DFT results

Task: estimate the rSCAN result for B2NAs (P-4m2) (under biaxial strain of -0.5% in the (110) plane).
Answer: volume 9 Å³/atom

Q: What does PET-OMAD-S (machine-learned potential) give for Ni4B3 (Pnma)?
A: The volume is 8 Å³/atom.
When it is measured, the volume is 8.36 Å³/atom (diffraction).

Task: estimate the DFT (PBEsol) result for W2MoN3 (Imm2) (Imm2 ordering, 42% unlike pairs).
Answer: volume 10 Å³/atom

Task: estimate the GFN1-xTB (tight binding) result for NbW3Se8 (Imm2).
Answer: volume 18 Å³/atom

Task: estimate the DFT (PBEsol) result for HfNi2Sb (P6_3/mmc).
Answer: volume 15 Å³/atom

Q: What does DFT (PBE) give for LiInC12 (P6/mmm) (remark: doubtful: it relaxed to a cell whose proportions differ from the given one's by over 8%)?
A: The volume is 12 Å³/atom.

Task: estimate the SCAN result for D022 zirconium trialuminide.
Answer: volume 17 Å³/atom

Task: estimate the rVV10 result for copper(II) bromide (CuBr2) (C2/m) (under 3 GPa).
Answer: volume 23 Å³/atom
Measurements on CuBr2 (C2/m) at ambient pressure find a volume of 25.58 Å³/atom (293 K, diffraction).